r2SCAN+rVV10 predicts that Tl₂CrU₂S₆ (C2/m) has a Fermi-level DOS projected onto Tl 6s orbitals (per eV per Tl atom) of 0.003, a Fermi-level DOS projected onto Tl 6p orbitals (per eV per Tl atom) of 0.052, a Fermi-level DOS projected onto Cr 3d orbitals (per eV per Cr atom) of 0.37, a Fermi-level DOS projected onto U 6d orbitals (per eV per U atom) of 0.13, a Fermi-level DOS projected onto U 5f orbitals (per eV per U atom) of 0.86 and a Fermi-level DOS projected onto S 3p orbitals (per eV per S atom) of 0.044. r2SCAN+rVV10 gives Li3TeI (P21/m) a heat of formation of -1.22 eV/atom. r2SCAN+rVV10 gives K3NpSb2Se6 (C2/m) an avg. Bader charge (K) of 0.79 e, an avg. Bader charge (Np) of 1.79 e, an avg. Bader charge (Sb) of 1.07 e and an avg. Bader charge (Se) of -1.05 e. r2SCAN+rVV10 predicts that Ce₄Sb₃ (I-43d) has a site-projected magnetic moment of Ce of 1.32 μ_B and a site-projected magnetic moment of Sb of -0.05 μ_B. In the lab, it shows an ordered moment of 1.24 μB (for Ce, roughly, at 2 K, by neutron diffraction).